DFT-r2SCAN predicts that Sr2B2S5 (P1) has a static permittivity of 7. PET-OMAD-S (machine-learned potential) predicts that PtCu3 (I4/mmm, no. 139) has a bulk modulus of 192 GPa. Experiment gives LuVO4 (I41/amd) a highest zone-centre phonon of 900 cm⁻¹ (single crystal, polarized micro-Raman spectroscopy). DFT-r2SCAN gives zircon-type LuVO4 (I41/amd, no. 141) (remark: without LO-TO splitting) a top optical phonon of 922 cm⁻¹. DFT-r2SCAN predicts that W6IrAl (Pm-3, no. 200) has a volume of 15 Å³ per atom.